DFT results

InGaBi2S6 (P-6m2, hexagonal) / PBEsol / lattice parameter a 4.250 Å / c lattice constant 15.55 Å / mass density 5.425 g/cc / average distance from each atom to its closest neighbor 2.538 Å / shortest bond length from In to its first coordination sphere 2.454 Å / longest In–neighbour distance in the first coordination sphere 2.619 Å
Ni3Pb2S2 (R-3m) / r2SCAN / lattice parameter a 5.633 Å / c lattice constant 13.60 Å / mass density 8.725 g/cc / average distance from each atom to its closest neighbor 2.349 Å / shortest bond length from S to its first coordination sphere 2.167 Å / longest S–neighbour distance in the first coordination sphere 2.167 Å; vs experimental value: a = 5.591, c = 13.579 Å (shandite), density 8.867 g/cm³ (shandite (β), 298 K, X-ray density)
ordered W0.25Mo0.75Se2 (Pmm2, orthorhombic) / r2SCAN+rVV10 / lattice parameter a 3.308 Å / cell parameter along the b axis 13.12 Å / c lattice constant 5.731 Å / mass density 7.367 g/cc / average distance from each atom to its closest neighbor 2.530 Å / shortest bond length from W to its first coordination sphere 2.528 Å
GaBAs2 (P-4m2, tetragonal), at 4 GPa / PBE / lattice parameter a 3.639 Å / c lattice constant 5.354 Å / mass density 5.397 g/cc / average distance from each atom to its closest neighbor 2.204 Å / mean As-site bond distance (CN = 4) 2.265 Å
Ti4AgCu3 (Amm2) / PBEsol / lattice parameter a 3.111 Å / cell parameter along the b axis 6.251 Å / c lattice constant 11.91 Å / mass density 7.026 g/cc / average distance from each atom to its closest neighbor 2.594 Å / shortest bond length from Ag to its first coordination sphere 2.658 Å
matlockite (PbFCl) (P4/nmm, tetragonal), -1.5% biaxial strain in the (001) plane / PBE / lattice parameter a 4.081 Å / c lattice constant 7.539 Å / mass density 6.920 g/cc / average distance from each atom to its closest neighbor 2.735 Å / shortest bond length from F to its first coordination sphere 2.556 Å / longest F–neighbour distance in the first coordination sphere 2.556 Å; vs experimental value: unstrained PbFCl (tetragonal, P4/nmm): density 7.05 g/cm³ (298 K); unstrained PbFCl (matlockite, P4/nmm): a = 4.1, c = 7.22 Å (single crystal, X-ray rotation and Laue)
ordered Mg0.625Cd0.375S (P222, orthorhombic), -0.5% uniaxial strain along [100] / PBEsol / lattice parameter a 5.666 Å / cell parameter along the b axis 5.738 Å / c lattice constant 11.47 Å / mass density 3.184 g/cc / average distance from each atom to its closest neighbor 2.459 Å / shortest bond length from S to its first coordination sphere 2.442 Å
hexagonal iron monoselenide / PBE / lattice parameter a 3.835 Å / c lattice constant 5.026 Å / mass density 6.995 g/cc / average distance from each atom to its closest neighbor 2.529 Å; vs experimental value: a = 3.61, c = 5.87 Å (NiAs type, composition may deviate from nominal), density 6.7 g/cm³ (hexagonal, 298 K)
spinel cadmium thiochromite (Fd-3m, cubic), no spin / LDA / lattice parameter a 9.861 Å / mass density 4.775 g/cc / average distance from each atom to its closest neighbor 2.329 Å; vs experimental value: CdCr2S4 (spinel, Fd-3m): a = 10.19 Å, density 4.243 g/cm³ (298 K)
NiSc3Si3 (C2/m, monoclinic) / PBEsol / lattice parameter a 9.729 Å / cell parameter along the b axis 3.945 Å / c lattice constant 12.69 Å / mass density 4.036 g/cc / average distance from each atom to its closest neighbor 2.499 Å / β angle of the conventional unit cell 110.2 deg
ZrN (zirconium(III) nitride) (P6_3/mmc, hexagonal) / PBE / lattice parameter a 3.196 Å / c lattice constant 5.500 Å / mass density 7.181 g/cc / average distance from each atom to its closest neighbor 2.301 Å / minimum Zr–neighbor distance d_min 2.301 Å; vs experimental value: ZrN (Fm-3m): density 7 g/cm³ (ceramic, true specific gravity)
cubic perovskite MoCaO3 / PBE / lattice parameter a 3.957 Å / mass density 4.933 g/cc / average distance from each atom to its closest neighbor 2.142 Å / shortest bond length from Mo to its first coordination sphere 1.978 Å / longest Mo–neighbour distance in the first coordination sphere 1.978 Å; vs experimental value: MoCaO3 (perovskite type, Pnma): density 5.171 g/cm³ (X-ray cell volume)
PbZrO3 (lead(II) zirconate) (Amm2, orthorhombic), +0.8% biaxial strain in the (010) plane / r2SCAN / lattice parameter a 4.171 Å / cell parameter along the b axis 5.860 Å / c lattice constant 6.071 Å / mass density 7.755 g/cc / average distance from each atom to its closest neighbor 2.105 Å / shortest bond length from Zr to its first coordination sphere 2.020 Å; vs experimental value: PbZrO3 (Amm2): a = 4.134, b = 5.89, c = 5.897 Å (diffraction, on the paper's own axes); unstrained PbZrO3 (Pbam): density 8.3 g/cm³
ordered InSe0.75S0.25 (Pm-3m, cubic), -1.5% uniaxial strain along [111] / PBEsol / lattice parameter a 5.759 Å / mass density 6.334 g/cc / average distance from each atom to its closest neighbor 2.879 Å / shortest bond length from S to its first coordination sphere 2.879 Å / longest S–neighbour distance in the first coordination sphere 2.879 Å / average Poisson strain 0.635 %
Sn2Ge2STe3 (Cm) / PBE / lattice parameter a 7.695 Å / cell parameter along the b axis 4.276 Å / c lattice constant 14.28 Å / mass density 5.758 g/cc / average distance from each atom to its closest neighbor 2.824 Å / β angle of the conventional unit cell 101.8 deg
GaCoNa2O4 (P-3m1, trigonal), at 5 GPa / PBE / lattice parameter a 2.944 Å / c lattice constant 10.51 Å / mass density 5.021 g/cc / average distance from each atom to its closest neighbor 2.071 Å / shortest bond length from Co to its first coordination sphere 1.952 Å / longest Co–neighbour distance in the first coordination sphere 1.952 Å
Be12Ti (I4/mmm) / PBEsol (remark: doubtful: the k-mesh, or the interpolation on it, may be too coarse) / lattice parameter a 7.315 Å / c lattice constant 4.165 Å; vs experimental value: a = 7.35, c = 4.19 Å (powder diffraction)
TaSiC2 (P3m1, trigonal), -3.6% uniaxial strain along [0001] / PBEsol / lattice parameter a 3.249 Å / c lattice constant 10.49 Å / mass density 8.070 g/cc / average distance from each atom to its closest neighbor 1.936 Å / shortest bond length from C to its first coordination sphere 1.841 Å / longest C–neighbour distance in the first coordination sphere 2.116 Å
Ni9Fe12V2B6 (Fm-3m, cubic) / PBE / lattice parameter a 10.48 Å
FePd (iron palladium) (R-3m, rhombohedral) / PBE / lattice parameter a 2.718 Å / c lattice constant 13.05 Å / mass density 9.684 g/cc / average distance from each atom to its closest neighbor 2.682 Å
HfBa4O6 (R-3c, rhombohedral), +1% biaxial strain in the (0001) plane / PBE / lattice parameter a 10.56 Å / c lattice constant 12.87 Å / mass density 6.607 g/cc / average distance from each atom to its closest neighbor 2.373 Å / shortest bond length from O to its first coordination sphere 2.137 Å / longest O–neighbour distance in the first coordination sphere 2.137 Å
rutile-type nickelous fluoride, +3% biaxial strain in the (001) plane / PBEsol (remark: doubtful) / lattice parameter a 4.703 Å / c lattice constant 2.965 Å / mass density 4.897 g/cc / average distance from each atom to its closest neighbor 1.983 Å / shortest bond length from Ni to its first coordination sphere 1.983 Å / longest Ni–neighbour distance in the first coordination sphere 2.009 Å; vs experimental value: unstrained NiF2 (P42/mnm): density 4.72 g/cm³ (pycnometry in benzene); unstrained NiF2 (tetragonal, P42/mnm): a = 4.651, c = 3.084 Å
Cu2InAlSe4 (I-4) / PBEsol / lattice parameter a 5.656 Å / c lattice constant 11.31 Å / mass density 5.368 g/cc / average distance from each atom to its closest neighbor 2.420 Å
ordered Ta0.5Nb0.5W (F-43m, cubic), at 6 GPa / PBEsol / lattice parameter a 6.364 Å / mass density 16.54 g/cc / average distance from each atom to its closest neighbor 2.756 Å / shortest bond length from Nb to its first coordination sphere 2.756 Å / longest Nb–neighbour distance in the first coordination sphere 2.756 Å / dilatation ΔV/V -2.182 %